Simulation summary

MACE-MPA-0 (machine-learned potential) run on Ta2O5 (I4/mmm), at 5 GPa finished: volume per atom = 18 Å³ per atom; vs expt.: Ta2O5 (Pmmm) at ambient pressure: volume = 12.73 Å³/atom (diffraction)
PET-OMAD-S (machine-learned potential) run on hexagonal Cu2BiSb (P-6m2), -3% (0001) biaxial strain finished: volume per atom = 19 Å³ per atom